formula & space group & method & atomic volume [Å³/atom] & expt. \\
\hline
Mg$_{7}$Ta$_{16}$SbO$_{48}$ & Fmmm & HSE06 & 12 & - \\
Ni5Ga6 & Immm & r2SCAN & 13 & - \\
Cu8MnAl15O32 & C2/m & r²SCANh & 9 & - \\
rhombohedral Sb$_{2}$Te$_{3}$ & - & r²SCAN+U+rVV10 & 33 & volume = 31.97 Å³/atom (302 K, diffraction) \\